Compound	Space group	Case	measured	Theory	Remark	V/N [Å³ per atom]
MnSn2TaO8	No. 71	-	-	MACE-MPA-0 (machine-learned potential)	-	12.2
ordered Bi2S1.5Te1.5	No. 8	+1.5% biaxial strain parallel to (0001)	-	rev-vdW-DF2	doubtful: it relaxed to a cell whose proportions differ from the given one's by over 8%	30.5
AgCu	No. 166	-	-	DFT-r2SCAN	-	14.6
NaHgSe	No. 12	uniaxial [001] strain of -1%	-	MACE-MPA-0 (machine-learned potential)	-	31.5
Fe3Al	No. 139	-	-	DFT-PBEsol	-	11.3
WCo5	No. 65	-	-	MACE-MPA-0 (machine-learned potential)	-	11.4
IrNi5CuPd	No. 71	-	-	DFT-PBEsol	-	11.6
CsK2I3	No. 164	-	-	vdW-DF-cx	-	47.7
Ba3SnHf2O9	P4/mmm	at 1.5 GPa	-	DFT-r2SCAN	-	14.2
Hf2NiSi2	No. 12	-1.2% biaxial strain parallel to (001)	-	HSE12s	-	15.3
C4H8I4Sn	No. 114	+1.5% biaxial strain parallel to (110)	unstrained C4H8I4Sn (P-421c): volume = 19.25 Å³/atom (298 K, diffraction)	r2SCAN+D3(BJ)	-	19.1
K2FeO4	No. 63	-	-	DFT-PBEsol	-	17.5
Pb4SnSe2Te3	No. 160	external pressure of 1 GPa	-	DFT-PBEsol	-	30.3
Fe4CoNi3	No. 99	+1% biaxial strain parallel to (100)	-	MACE-MPA-0 (machine-learned potential)	-	11.7
BaCoGa6	No. 123	-	-	DFT-r2SCAN	-	19.1
bismuthinite (Bi2S3)	Pnma	-3% uniaxial strain along [001]	unstrained Bi2S3 (Pnma): volume = 25.11 Å³/atom (diffraction)	r2SCAN+D3(BJ)	-	24.7
TaSe2	No. 14	-	TaSe2 (P63/mmc): volume = 21.75 Å³/atom (diffraction)	MS0	-	23.0
KLaSn2O6	P4/mmm	-	-	revTPSS	-	13.7
CdSn4Se5	No. 87	+0.75% biaxial strain parallel to (001)	-	rMS-RPBEl	doubtful: the cells may differ in a second way, such as a distortion that only some of them made, so their differences needn't come from the stated change	27.2
Ga3Al4BN8	No. 156	-	-	DFT-r2SCAN	-	10.3
C4N5S3	P-1	at 3 GPa	C4N5S3 (P-1) at ambient pressure: volume = 14.26 Å³/atom (293 K, diffraction)	rVV10	-	12.2
TiC	No. 194	external pressure of 6 GPa	TiC (Fm-3m) at ambient pressure: volume = 10.13 Å³/atom (diffraction)	rMS-RPBEl	-	10.6
NbMoCu3Al3	No. 25	uniaxial [001] strain of +1.2%	-	PET-OMAD-S (machine-learned potential)	-	14.2
ScZrRuIn	No. 99	-	-	SCAN	-	19.3